DFT results

- MgF2 (P6_3/mmc): HSE06@PBE computed E_gap 7.91 eV; vs lab value: MgF2 (P42/mnm): band gap = 12.0 eV
- wurtzite CdTe (P6_3mc): HSE06 computed E_gap 1.48 eV; vs lab value: CdTe (P63mc): band gap = 1.47 eV (film, UV-Vis absorption)
- CuAu-ordered Ga0.5Al0.5N (P-4m2), (110)-plane biaxial strain: +1.5%: GW (G₀W₀@PBE) computed E_gap 3.85 eV
- Y2GeSnO7 (Cm): HSE06@PBE computed E_gap 5.01 eV
- Zr2N2O (P1), -1.5% uniaxial strain along [001]: HSE06@PBE computed E_gap 3.23 eV
- MoSnS2Se2 (P3m1): r2SCAN computed E_gap 0.00 eV
- ZnCu (R-3m), (0001)-plane biaxial strain: +0.75%: PBE computed E_gap 0.00 eV; vs lab value: unstrained ZnCu (Pm-3m): band gap = 0 eV (metallic, no gap)
- Zr2Sn2S7Se (P3m1): HSE06@PBE computed E_gap 1.28 eV
- ordered Ge0.25Si0.75 (P-4m2), (001)-plane biaxial strain: -3%: PBEsol computed E_gap 0.00 eV
- β-MoB (Cmcm): r2SCAN+rVV10 computed E_gap 0.00 eV; vs lab value: band gap = 0 eV (β, metallic, no gap)
- MoTiSi2 (P2_1/m), ε_[001] = -2.4%, uniaxial: PBE computed E_gap 0.00 eV
- W3MoTe8 (P-6m2): rev-vdW-DF2 computed E_gap 0.85 eV
- 2H-SnS2 (P-3m1): HSE06@PBE computed E_gap 2.05 eV; vs lab value: band gap = 2.17 eV
- TaTiO4 (Pnc2), keeping the ScTaO4 lattice: PBE computed E_gap 0.00 eV
- SnNiAg2 (Fm-3m), at a pressure of 12 GPa: PBEsol computed E_gap 0.00 eV
- NiCo3Si8 (Cmmm), (001)-plane biaxial strain: +1.6%: PBEsol computed E_gap 0.00 eV
- ZrCl4 (C2/c): HSE06 computed E_gap 4.76 eV
- AuIn2Sn2 (Aea2), +1.5% biaxial strain in the (001) plane: r2SCAN computed E_gap 0.00 eV
- PtHfSe4 (P2/m), (100)-plane biaxial strain: +0.5%: r2SCAN+D3(BJ) computed E_gap 0.40 eV
- AlW4Zr2Ta (P4/mmm), keeping the TaNb2W4Al lattice: LDA (VWN) computed E_gap 0.00 eV
- InGa3Se4 (P3m1): SCAN computed E_gap 1.02 eV
- Sn8AuPd (C222), +1.12% shear deformation between [001] and [100]: RPBE computed E_gap 0.00 eV
- ordered Sn0.5Si0.5O2 (Cmmm), keeping the TiSiO4 lattice: HSEsol computed E_gap 4.63 eV
- Al4B4N7P (Pmm2): r2SCAN+rVV10 computed E_gap 1.82 eV